Experiment gives Zn3Cs4F10 (Cmce) a volume of 18.35 Å³/atom (293 K, diffraction). We ran r2SCAN on Zn₃Cs₄F₁₀ (space group No. 64) and found that its atomic volume is 18.3 Å³/atom.